- seligmannite (PbCuAsS3), at the r2SCAN geometry: r2SCAN0 theoretical band gap 2.6 eV; vs lab value: band gap = 1.31 eV (orthorhombic)
- defect chalcopyrite cadmium indium telluride: AM05 theoretical band gap 0.9 eV; vs lab value: band gap = 1.27 eV (optical absorption)
- cadmium tetraphosphide (P2_1/c), at the r2SCAN geometry: CAM-B3LYP theoretical band gap 3.6 eV; vs lab value: band gap = 1.15 eV (monoclinic, polycrystal, thermal gap from electrical measurements, resistivity and Hall constant)
- barium chromate(VI) (Pnma): B3LYP theoretical band gap 4.8 eV; vs lab value: optical gap = 2.63 eV (at an unstated temperature)
- orthorhombic silicon monophosphide, r2SCAN+rVV10 optimized structure: QSGW with the vertex theoretical band gap 2.1 eV; vs lab value: band gap = 1.71 eV
- Tl2SnS3 (C2/m): r2SCAN+rVV10, corrected for spin-orbit coupling theoretical band gap 0.8 eV; vs lab value: band gap = 1.44 eV (indirect)
- monoclinic Li2ZrO3 (C2/c): B3LYP theoretical band gap 5.9 eV; vs lab value: smallest direct gap = 5.5 eV (powder, UV-vis diffuse reflectance)
- CdI2-type MgI2 (P-3m1): rVV10 theoretical band gap 3.2 eV
- pyrite cobalt disulphide: r2SCANh theoretical band gap 0.0 eV; vs lab value: band gap = 0 eV (a metal, no gap)
- rutile-type nickelous fluoride: HSE06+D3 (remark: D3 may have made this false) theoretical band gap 6.0 eV; vs lab value: band gap = 9.0 eV
- thallium mercury selenide (Tl2Hg3Se4) (C2/c), r2SCAN+rVV10 optimized structure: PBE0 theoretical band gap 2.4 eV; vs lab value: optical gap = 1.57 eV (at an unstated temperature)
- Bi12GeO20 (I23), at the r2SCAN geometry: G0W0@r2SCAN, plus r2SCAN's shift by spin-orbit coupling theoretical band gap 3.5 eV; vs lab value: optical gap = 3.0 eV (approximate absorption edge)
- zircon-type europium(III) vanadate: r2SCAN0 theoretical band gap 4.9 eV
- neodymium aluminum oxide (R-3c): DFT-r2SCAN (remark: 4f levels left out) theoretical band gap 4.8 eV
- silver molybdenum oxide (Ag6Mo10O33) (P-1): DFT-r2SCAN theoretical band gap 2.0 eV
- BiCuOSe (P4/nmm), on the r2SCAN structure: mTASK theoretical band gap 1.0 eV; vs lab value: band gap = 0.82 eV (powder, infrared diffuse reflectance)
- Ba2Cu3O4Cl2 (I4/mmm): r2SCANh theoretical band gap 1.3 eV
- monoclinic B2S3 (P21/c): r2SCAN+rVV10 theoretical band gap 2.3 eV; vs lab value: B2S3 (phase not stated): band gap = 3.7 eV
- Hg2SO4 (P2/c): HSEsol theoretical band gap 3.2 eV
- cesium mercury sulfide (Cs2Hg6S7) (P4_2nm), r2SCAN+rVV10 optimized structure: G0W0@HSE06 theoretical band gap 1.9 eV; vs lab value: band gap = 1.63 eV (single crystal, direct, undoped)
- lanthanum zirconium sulfide (La2ZrS5) (Pnma), at the r2SCAN geometry: HISS theoretical band gap 2.2 eV
- 3R-zirconium(II) chloride: SCAN theoretical band gap 1.0 eV
- caesium triborate (P2_12_12_1): HSEsol theoretical band gap 7.2 eV; vs lab value: optical gap = 7.42 eV (absorption edge)
- hexagonal yttrium manganate (P6_3cm): vdW-DF3-opt2 theoretical band gap 0.6 eV; vs lab value: optical gap = 1.35 eV (powder, absorption edge)
- IrAs3 (Im-3): B3LYP theoretical band gap 0.8 eV
- γ-Ge3N4 (Fd-3m): OFR2 theoretical band gap 2.1 eV
- Rb2ZrF6 (P-3m1): PBE0 theoretical band gap 10.0 eV
- antifluorite dimagnesium silicide, at the r2SCAN geometry: B3LYP theoretical band gap 1.3 eV; vs lab value: band gap = 0.77 eV (extrapolated to 0 K)
- strontium gallium sulfide (Fddd), at the r2SCAN geometry: DD-RSH-CAM with spin-orbit coupling theoretical band gap 4.8 eV; vs lab value: band gap = 4.4 eV (orthorhombic)
- tetragonal palladium monosulfide: B3LYP theoretical band gap 1.2 eV; vs lab value: band gap = 1.6 eV
- mercury difluoride (Fm-3m): MS2 theoretical band gap 1.1 eV
- lithium trihydrogen selenite (Pc), at the r2SCAN geometry: LAK theoretical band gap 4.9 eV; vs lab value: optical gap = 4.9 eV (single crystal, 293 K, optical absorption edge)